{"compound": "Mo2SeTe3", "space_group": "P3m1", "method": "HSE06@PBE", "computed energy band gap [eV]": 1.02}
{"compound": "O2Ti", "space_group": "Pnma, No. 62", "system": "sheared by +1.5% between the [100] and [010] axes", "method": "HSE03", "computed smallest direct gap [eV]": 4.704, "observed": "unstrained O2Ti (anatase, I41/amd): smallest direct gap = 3.98 eV (experiment quoted from earlier work)"}
{"compound": "cubic HfO3Pb", "system": "starting symmetry: Pmmm", "method": "vdW-DF-cx", "total energy with respect to the Pm-3m structure [meV per atom]": 0.00}
{"compound": "Rb3FeNi2F9", "space_group": "P63/mmc", "method": "r²SCAN", "net magnetization [μ_B/atom]": 0.00}